DFT results

Cs₂SeO₃ [P3̄m1] was studied in SevenNet-l3i5 (machine-learned potential), where its E_f equals -1.46 eV atom⁻¹. Within DFT-r2SCAN, Mo₃N₂ [R3̄c] is found to have an E_f of -0.35 eV atom⁻¹. Within DFT-r2SCAN, ordered BaMg₂Sb₀.₅As₀.₅Bi [Cm] is found to have an E_f of -0.91 eV atom⁻¹. Within DFT-HSE06, LaScNi₂Sn₂ [P3̄m1] is found to have an E_f of -0.76 eV atom⁻¹. ordered Al₀.₂₅In₀.₇₅S [Pm] was studied in DFT-PBEsol, where its E_f equals -0.60 eV atom⁻¹. Co₄Fe₄Pd₃PtNi₄ [C2/m] was studied in DFT-PBEsol, where its E_f equals 0.01 eV atom⁻¹. Within r2SCAN+SOC, Ir₆Zn₅Ge [Cmmm] (remark: doubtful: it includes the strain energy of another functional's geometry) is found to have an E_f of -0.22 eV atom⁻¹. Within optB86b-vdW, SrMg₂PtGe [I4mm] (remark: doubtful: it includes the strain energy of another functional's geometry) is found to have an E_f of -0.67 eV atom⁻¹. AuSnInSe₃ [Cmcm] was studied in GAM (remark: doubtful: it includes the strain energy of another functional's geometry), where its E_f equals -0.21 eV atom⁻¹. Within DFT-PBEsol, Y₃MnAl₃Ge₂ [P6̄2m] (remark: not the ground state) is found to have an E_f of -0.68 eV atom⁻¹. Sc₄BiSbS₂ [C2/c] was studied in DFT-r2SCAN, where its E_f equals -1.48 eV atom⁻¹. Hf₂Ti₅N₇ [R3̄m] was studied in SCAN+rVV10 (remark: doubtful: it includes the strain energy of another functional's geometry), where its E_f equals -2.01 eV atom⁻¹. Ca₃Zn₂Ga [P4/mmm] was studied in PET-OMat-S (machine-learned potential), where its E_f equals -0.32 eV atom⁻¹. Within DFT (LDA), a sheet of Sn3TeSeS4 is found to have an E_f of -0.33 eV atom⁻¹. As measured, YbPb (P4/mmm) has a formation enthalpy of -0.6737 eV/atom (300 K, direct synthesis calorimetry). YbPb [P4/mmm] was studied in MS-PBEl (remark: doubtful: it includes the strain energy of another functional's geometry), where its E_f equals -0.66 eV atom⁻¹. Within DFT-HSE06, ordered Mg₀.₂Cd₀.₂Zn₀.₆Te [Imm2] is found to have an E_f of -0.69 eV atom⁻¹.